According to r2SCAN+SOC, Bi substituting for Se in CuGePSe (R3m) (1 in 13) has a density of states within about 0.4 eV of the Fermi level of 0.202 states/eV per atom. At the PBEsol level, Sc3NiCu2 (Cmmm, no. 65) shows a lowest optical phonon at the zone centre (negative if imaginary) of 47.86 cm⁻¹. According to EV93, the (100) surface plane of W2CoPt (I4/mmm, no. 139) (7.5 Å thin film) has a work function of 4.04 eV. According to PBEsol, HfNiGe (F-43m, no. 216) has a mean electron effective mass of 0.62 m_e. At the PBEsol level, the (11-20) surface plane of mitrofanovite Pt3Te4 (10.0 Å thin film) shows a density of states within about 0.2 eV of the Fermi level of 0.523 states/eV per atom. At the HSE06 level, Fe3Ga2Ge4 (Cmcm, no. 63) shows a net magnetic moment of 0.67 μB/atom. At the TM level, a tin atom occupying a magnesium lattice site (Sn_{Mg}) in MgRhSb (F-43m, no. 216) (1 out of 8) shows a density of states within about 0.4 eV of the Fermi level of 0.553 states/eV per atom. At the PBEsol level, the (101) surface plane of Sc3Cu2Al (P4/mmm, no. 123) (9.2 Å thin film) shows a density of states within about 0.2 eV of the Fermi level of 1.161 states/eV per atom. According to HSE06, CuCNS (P63mc) has a calculated widest gap near the Fermi level of 3.496 eV and a calculated gap between filled and empty levels of 3.496 eV. Experiment gives it a band gap of 3.6 eV. At the r2SCAN level, KNa7O4 (Imm2, no. 44) shows a formation energy of -1.29 eV/atom. According to r2SCAN, the (110) surface plane of ZrPtCuAl (F-43m, no. 216) (4.5 Å thin film) has a calculated band gap of 0.00 eV. At the r2SCAN+D3(BJ) level, a neutral molybdenum vacancy (V_{Mo}) (site 3 of 4) in Mo4SSe6Te (Pm, no. 6) (24-atom simulation cell) (remark: doubtful: the cell, or its vacuum, may be too small for this result) shows a mean outward shift of the defect site's first shell of neighbours of -0.037 Å and a largest shift of a host atom of 0.398 Å. At the PBEsol level, a neutral fluorine vacancy (V_{F}) (site 1 of 3) in ScMnF5 (C2/c, no. 15) (relative to the pure elements, supercell of 28 atoms) shows a formation energy of 6.16 eV. At the r2SCAN level, Nb3V5 (Cmmm, no. 65) shows a calculated band gap of 0.00 eV. According to HSE06, the (110) surface of YScRhPt (P4mm) (4.7 Å film) (remark: doubtful) has a density of states within about 0.2 eV of the Fermi level of 0.578 states/eV per atom. At the HSE06 level, ZnCd3Hg2O6 (Cm) shows a mean electron effective mass of 0.23 m_e.